DFT results

Compound	Space group	Case	Functional	Remark	Result	observed
Cu7AgP8N16	I-4, No. 82	(114) facet	r2SCAN	may be polar	surface energy γ 1.60 J/m2	-
K2SrTa2O7	I4/mmm	-	HSE06	-	calculated E_gap 3.61 eV	band gap 3.8 eV (powder, diffuse reflectance)